Computed values

1. monoclinic Ge2Bi2Te5 (Cm, No. 8): DFT (PBEsol) shortest Te–X distance (X in the first shell) 2.743 Å, longest Te–X distance (X = first-shell neighbor) 3.253 Å
2. cubic Co3NiSi8 (Pm-3m, No. 221), +2% [110] uniaxial strain: r2SCAN meta-GGA V/N 12.7 Å3/atom
3. orthorhombic TiNbO4 (Cmmm, No. 65): DFT-LDA (remark: doubtful: it includes the strain energy of another functional's geometry) structural energy difference relative to the I41/a form -85.37 meV atom⁻¹
4. orthorhombic Co3Au3InSn (Pmm2, No. 25): DFT (PBEsol) mass per unit volume 12.34 g/cc, average nearest-neighbor distance ⟨d_NN⟩ 2.525 Å, lattice constant a 2.929 Å, length of lattice vector b 7.510 Å, c-axis lattice parameter 6.128 Å, average distance from the Co site to the atoms in its nearest-neighbour shell 2.614 Å
5. orthorhombic MnFe3 (Pmm2, No. 25), +1.6% (010) biaxial strain, out-of-plane dimension fixed: DFT (PBE) D(E) averaged from about 0.2 eV below to about 0.2 eV above E_F 1.218 states/eV per atom, average v_F 2.811 10⁵ m/s, elastic strain energy 11.07 meV atom⁻¹, half-trace of the in-plane stress tensor (compression negative) 10.32 GPa
6. YVAl6 (Cmmm), Amm2 order with 80% unlike pairs: PET-OMAD-S (machine-learned potential) B_0 94 GPa
7. orthorhombic InGaSTe (Fmmm, No. 69), at p = 1 GPa: r2SCAN meta-GGA V/N 26.8 Å3/atom
8. monoclinic Bi2SiWO8 (Pm, No. 6): rev-vdW-DF2 (remark: doubtful) harmonic mean of the directional hole effective masses 1.317 m₀
9. WS2 (tungsten disulfide), sheet, in-plane ε_xx = ε_yy = +1%: DFT (PBE) VBM depth below vacuum 5.68 eV
10. cubic Mo4GaSe8: DFT (PBEsol) V/N 20.0 Å3/atom [expt.: volume = 20.26 Å³/atom (diffraction)]
11. α-silicon nitride, (11-20) plane strained biaxially by -0.5%: PET-OMAD-S (machine-learned potential) V/N 10.5 Å3/atom [expt.: unstrained Si3N4 (P31c): volume = 10.49 Å³/atom (diffraction)]
12. orthorhombic AuSbSSe (Amm2, No. 38): DFT (PBE) V/N 22.6 Å3/atom
13. tetragonal ordered Sn0.5Ge0.5Se (P4/mmm, No. 123): PET-MAD-S 1.6 (machine-learned potential) V/N 25.0 Å3/atom
14. monoclinic potassium hexachlorostannate: MACE-MPA-0+D3(BJ) (machine-learned potential) V/N 27.6 Å3/atom [expt.: K2SnCl6 (P4/mnc): volume = 27.61 Å³/atom (diffraction)]
15. orthorhombic IrCuF8 (Imm2, No. 44), -2.25% [100] uniaxial strain: DFT (PBE) net magnetic moment μ 0.20 Bohr magnetons per atom
16. tetragonal Sr2LuNbO6 (P4/mmm, No. 123): DFT-LDA ΔE_f -3.44 eV per atom
17. tetragonal BaSrZr2O6 (P4/mmm, No. 123): DFT (PBEsol) elastic stiffness c33 333.8 GPa, elastic stiffness c44 77.05 GPa, isotropic Poisson ratio (VRH) 0.257, isotropic aggregate V_P 7.069 km s⁻¹, aggregate shear-wave velocity V_S 4.043 km s⁻¹, θ_D from the mean sound velocity 550.1 K
18. cubic RbBr (rubidium bromide) (Fm-3m, No. 225), in the RbI lattice: HSE06+D4 calculated minimum direct band gap 4.873 eV [expt.: unstrained RbBr (rock salt, Fm-3m): band gap = 7.2 eV (mostly low-temperature values)]
19. monoclinic HfTiV2O8 (Cm, No. 8), (010) plane strained biaxially by +1.2%: PET-OMat-S (machine-learned potential) elastic strain energy 3.389 meV atom⁻¹, half-trace of the in-plane stress tensor (compression negative) 3.515 GPa
20. tetragonal Sc8AlInN10 (P4/m, No. 83), +1.5% [110]/[001] shear strain: DFT (PBEsol) average nearest-neighbor distance ⟨d_NN⟩ 2.175 Å, shortest Sc–X distance (X in the first shell) 2.154 Å, longest Sc–X distance (X = first-shell neighbor) 2.304 Å
21. RhCoPtAl3 (P4mm): r2SCAN meta-GGA D(E) averaged from about 0.2 eV below to about 0.2 eV above E_F 0.301 states/eV per atom, spin polarization near the Fermi level 25.40 %, highest spin magnetic moment among all atomic sites 1.062 μB
22. cubic K3MoBr6 (Fm-3m, No. 225): DFT (PBEsol) harmonic mean of the directional hole effective masses 2.189 m₀, highest spin magnetic moment among all atomic sites 2.888 μB
23. TiN (Fm-3m), on the lattice of ZrN: DFT (PBEsol) D(E) averaged from about 0.2 eV below to about 0.2 eV above E_F 0.592 states/eV per atom, average v_F 5.448 10⁵ m/s
24. Mn3Ru3In2C2 (P4mm): DFT (PBEsol) calculated energy gap 0.00 eV